Simulation summary

When trigonal selenium (Se) [P3<sub>1</sub>21] is calculated with PBE+D3(BJ), the G<sub>H</sub> is 19.04 GPa, the E<sub>Hill</sub> is 46.46 GPa, the single-crystal elastic constant C11 is 35.86 GPa, the single-crystal elastic constant C12 is 9.38 GPa and the single-crystal elastic constant C13 is 27.08 GPa. When it is measured, the shear modulus is 9.2 GPa (trigonal, isotropic value for single-crystal data), the Young's modulus is 24 GPa, the C11 is 18.6 GPa (trigonal, single crystal, 298 K), the C12 is 7.3 GPa (trigonal, single crystal, 298 K) and the C13 is 26.2 GPa (hexagonal, single crystal, 300 K).
We ran PBE on monoclinic ReFeB<sub>8</sub> [C2/m] and found that its mean distance between the rhenium site and the 12 closest atoms is 2.249 Å.
We ran PBE on CaC2-type barium peroxide and found that its V/N is 17 Å³ per atom. As measured, it has a volume of 16.33 Å³/atom (diffraction).
We ran PBEsol on a sheet of MoS2 (-1.6% biaxial strain in its plane) and found that its ionization potential is 5.9 eV.
We ran PBEsol on 8H-zinc sulphide (remark: without LO-TO splitting) and found that its ω<sub>max</sub>(Γ) is 339 cm-1. As measured, ZnS (F-43m) has a highest zone-centre phonon of 277 cm⁻¹ (Raman scattering at room temperature).
When tetragonal Cd<sub>5</sub>Se<sub>4</sub>Te [I-4m2] is calculated with LDA, the V/N is 28 Å³ per atom.
When HfNiSi [F-43m] is calculated with PW91, the effective mass of electrons is 0.65 m_0.
When weberite-type Y<sub>3</sub>TaO<sub>7</sub> [C222<sub>1</sub>] (applied [010]–[001] shear of +3.38%) is calculated with PBEsol, the average nearest-neighbor distance is 2.086 Å, the shortest bond length from Y to its first coordination sphere is 2.194 Å and the longest center-to-vertex distance in the Y coordination polyhedron is 2.436 Å.